Simulation summary

Lu6Se5 (space group C2/m); DFT (PBEsol); mean atomic volume 22 Å^3/atom
KFeO6I (space group P312), at 5 GPa; LDA+U (remark: doubtful: it relaxed to a cell whose proportions differ from the given one's by over 8%); mean atomic volume 13 Å^3/atom
TiSnBa2O6 (space group #123), P4/mmm starting geometry; DFT (PBEsol); mean atomic volume 13 Å^3/atom
InB3P3As (space group Cm), at 6 GPa; SevenNet-0 (machine-learned potential); mean atomic volume 14 Å^3/atom
PdCs2F3I (space group #38); r2SCAN meta-GGA; mean atomic volume 27 Å^3/atom
NiCoMnV (space group #47); SevenNet-0 (machine-learned potential) (remark: doubtful: it relaxed to a cell whose proportions differ from the given one's by over 8%); mean atomic volume 12 Å^3/atom
ZnRh2Hf2 (space group #127); DFT (PBEsol); mean atomic volume 17 Å^3/atom
Ir4PtNi (space group Pm); MACE-MPA-0 (machine-learned potential); mean atomic volume 14 Å^3/atom
Sn3Pb4S7 (space group #44); HSE06 hybrid DFT; mean atomic volume 26 Å^3/atom
C10H22 (space group P-1), at 0.5 GPa; rVV10; mean atomic volume 7 Å^3/atom; vs observed: C10H22 (P-1) at ambient pressure: volume = 7.93 Å³/atom (150 K, diffraction)
NaBiTi2O6 (space group R3), -2.4% biaxial strain in the (0001) plane; r2SCAN meta-GGA; mean atomic volume 11 Å^3/atom
C20Cl14N4 (space group #2), at 3 gigapascals; rVV10; mean atomic volume 15 Å^3/atom
CuGe4Se3Te2 (space group #107), at 4 gigapascals; r2SCAN meta-GGA; mean atomic volume 22 Å^3/atom
Cs2ZrI3Cl3 (space group Fmm2); HSE06 hybrid DFT; mean atomic volume 42 Å^3/atom
Sn2Cu2YBa (space group #164); vdW-DF-cx; mean atomic volume 25 Å^3/atom
GaH3 (space group R-3c), at 10 GPa; DFT (PBEsol); mean atomic volume 7 Å^3/atom
LiGe2 (space group #166), +1% uniaxial strain parallel to [0001]; PET-MAD-S 1.6 (machine-learned potential); mean atomic volume 20 Å^3/atom
VSrF6 (space group #225); DFT (PBEsol); mean atomic volume 19 Å^3/atom
IrCo6Pt5 (space group Cmmm); SevenNet-l3i5 (machine-learned potential); mean atomic volume 13 Å^3/atom
Pd2Pt5Hg (space group #139); LDA+SOC; mean atomic volume 15 Å^3/atom
Ca2YPt2PdGa3 (space group Amm2), at 3 GPa; DFT (PBEsol); mean atomic volume 19 Å^3/atom
LaCu5 (space group F-43m); LDA+SOC; mean atomic volume 14 Å^3/atom
CuSi (space group P63/mmc); SevenNet-0 (machine-learned potential); mean atomic volume 17 Å^3/atom
Mg2SiSe4 (space group #227); DFT (PBEsol); mean atomic volume 22 Å^3/atom